Calculated properties

In₃GaTe₂Se₂ (space group Cm), 2D sheet, 1L by LDA => formation enthalpy -0.33 eV per atom
zirconium tungsten silicide (ZrWSi) (space group Ima2), (010) facet, 6.2 Å slab by MACE-MPA-0 (machine-learned potential) => surface formation energy 2.57 J m⁻²
Pt₂AgZn intermetallic (space group Pmmm), Mg substituting for Ag, +1% (100) epitaxial strain ({100} in tetragonal indexing), dopant fraction 1/8 by PBEsol => N(E) within ~0.4 eV of E_F 0.357 states/eV per atom
MnFe₆ intermetallic (space group C2/m), (100) facet, 4.4 Å slab by PBEsol => N(E) within ~0.2 eV of E_F 1.353 states/eV per atom, spin polarization around the Fermi energy -12.96 %, largest on-site spin moment 2.672 Bohr magnetons
thorium tungsten boride (ThWB₄) (space group Cmmm), Y substituting for Th, sublattice concentration 1/4 by PET-OMat-S (machine-learned potential) => substitution energy E_sub -0.18 eV
Nb₂W₃ intermetallic (space group I4/mmm), neutral W vacancy defect (next to 8 W), W-rich limit, 25-atom supercell by LAK (remark: doubtful: it includes the strain energy of another functional's geometry) => E_form 4.46 eV
InGaSSe (space group P3̄m1), 2D sheet, 2-layer slab by PBE+D3(BJ) => cleavage energy 0.33 J m⁻²
ordered Ge₀.₆₂₅Si₀.₃₇₅ (space group R3m), neutral interstitial Si, Si-rich limit, 32-atom supercell by PBEsol (remark: doubtful) => E_form 3.07 eV
rubidium sulfide (Rb₂S₃) (space group Cmc2₁), (100) facet, 7.6 Å slab by PBE+D3(BJ) => electron affinity (EA) 2.24 eV
gallium scandium aluminum oxide (Ga₂ScAlO₆) (space group R3) by PBEsol => formation energy referenced to the R32 phases of GaAlO₃ and GaScO₃ 2.860 meV per atom
In₃P₂As (space group P3m1), Cd substituting for In (next to 3 As and 1 P), sublattice concentration 1/12 by SCAN => calculated occupied-unoccupied gap 0.000 eV
Ta2NbN3 (space group R32) by PET-OMAD-S (machine-learned potential) => S-wave velocity of the polycrystalline material 3.906 km s⁻¹, Θ_D (elastic) 586.0 K
rutile-type SiO₂, N substituting for O, sublattice concentration 1/16 by PBEsol => net spin magnetization integrated over the cell 1 Bohr magnetons, largest on-site spin moment 0.526 Bohr magnetons
NiAg intermetallic (space group R3̄m), (101̄0) facet, 5.4 Å slab by PET-OMAD-S (machine-learned potential) => surface formation energy 1.42 J m⁻²
NaSbSe₂ (space group Fd3̄m) by PBE+rVV10L => calculated bandgap energy 0.93 eV [experiment: NaSbSe2 (Fm-3m): band gap = 1.3 eV (298 K, approximate)]
Pt₆Si₂Ge (space group P6̄) by PET-OMat-S (machine-learned potential) => isotropic shear modulus μ (Hill approximation) 38.72 GPa, modulus of elasticity (Hill average) 108.9 GPa, highest phonon frequency at q = 0 for the cell used in the calculation 353.6 cm-1, Poisson's ratio (Voigt–Reuss–Hill average) 0.406, longitudinal acoustic velocity (polycrystalline average) 3.936 km s⁻¹, S-wave velocity of the polycrystalline material 1.566 km s⁻¹
Pt2Mo-type MoNi₂ by PBEsol => N(E) within ~0.2 eV of E_F 0.712 states/eV per atom, average band velocity magnitude at E_F 3.825 10⁵ m/s
rock-salt PbSe, (001) facet, 15.3 Å slab by PW91 => ionization potential (IP) 4.41 eV
Co2Sb (space group P4/nmm), (100) surface, 9.3 Å film by PET-OMat-S (machine-learned potential) => surface formation energy 1.19 J m⁻²
hexagonal ZnS, (112̄0) facet, 7.6 Å slab by PBEsol => average nearest-neighbor distance ⟨d_NN⟩ 2.263 Å, geometric slab thickness excluding atomic radii 5.957 Å, separation of the closest pair of atoms 2.238 Å
ordered Hf₀.₅Ti₀.₅O₂, (100)-oriented slab, ~12 Å thick, indexed on the ordered crystal's axes by PBEsol => ionization potential (IP) 7.24 eV
indium telluride (InTe) (space group P6₃/mmc), 2D sheet, 3-layer slab by PBE+D3 => calculated lowest direct bandgap 0.731 eV [experiment: InTe (P63/mmc): band gap = 2.1 eV (film, 1 layer, scanning tunnelling spectroscopy)]
strontium hafnium titanium oxide (Sr₂HfTiO₆) (space group I4/m), (100) facet, 8.5 Å slab by PBE+U => electron affinity (EA) 2.58 eV
rock-salt LiF, O substituting for F, sublattice concentration 1/27 by r2SCAN => lattice constant a 3.997 Å, avg. dopant–NN distance (6 neighbors) 2.023 Å, change in average atomic volume 0.497 %
LaOBiTe₂ (space group Cmme), Se substituting for Te (5-fold site), sublattice concentration 1/12 by r²SCAN+D3(BJ)-ATM => calculated largest spacing between adjacent energy levels near the Fermi level 0.723 eV, calculated occupied-unoccupied gap 0.723 eV
monoclinic InSe (space group C2/m), sheet, 1 layer by PBE+D3(BJ) => formation enthalpy -0.32 eV per atom
wurtzite InP (space group P6₃mc), Si substituting for In, sublattice concentration 1/18 by LDA => lattice constant a 4.113 Å, c 6.702 Å, avg. dopant–NN distance (4 neighbors) 2.294 Å, change in average atomic volume -0.996 %
MgS, (001) film, about 10 Å thick, with Sn for the outermost Mg by PBEsol => ionization potential (IP) 4.28 eV
wurtzite Si₀.₅Ge₀.₅ (space group P6₃mc) by PET-MAD-S 1.6 (machine-learned potential) => elastic modulus C44 40.19 GPa, Poisson's ratio (Voigt–Reuss–Hill average) 0.246, longitudinal acoustic velocity (polycrystalline average) 6.104 km s⁻¹, S-wave velocity of the polycrystalline material 3.542 km s⁻¹, Θ_D (elastic) 421.4 K
tetragonal HfO₂ by PBE0@PBE => calculated largest spacing between adjacent energy levels near the Fermi level 7.206 eV, calculated occupied-unoccupied gap 7.206 eV [experiment: HfO2 (amorphous): band gap = 5.7 eV (electron energy loss spectroscopy)]
lanthanum yttrium oxide (La₄Y₂O₉) (space group C2/m), (001) facet, 8.8 Å slab by LDA => ionization potential (IP) 5.28 eV
iridium platinum oxide (IrPtO₄) (space group Pmmm) by PBE (remark: doubtful) => formation enthalpy -0.63 eV per atom